Compound; Symmetry; System; Theory; Remark; Result; experiment
ScAlN₂; R3m; -; PBE; doubtful; orientationally averaged effective hole mass (harmonic average) 2.276 m₀; -
InAl2As3; P3m1; -; HSE06; -; calculated minimum direct band gap 1.707 eV; -
WMoN; I-4m2; on the lattice of TiMoN; vdW-DF-cx; -; N(E) within ~0.2 eV of EF 0.640 states/eV per atom; -
LiCuO₂; C2/m; -; optB88-vdW; -; calculated energy gap 0.57 eV; -
TiPtSi; F-43m; -; HSE06; -; calculated energy gap 1.71 eV; -
ScInN2; P3m1; -; PBEsol; -; bulk elastic modulus 127 GPa; -
NaTlO₂; R-3m; at 4.5 GPa; WC; -; orientationally averaged effective hole mass (harmonic average) 1.070 m₀; -
zinc-blende BP; F-43m; +1% uniaxial strain along [111]; GW (G₀W₀@PBE); -; calculated minimum direct band gap 4.156 eV; BP (F-43m): smallest direct gap 4.25 eV (film, photo- and electroreflectance)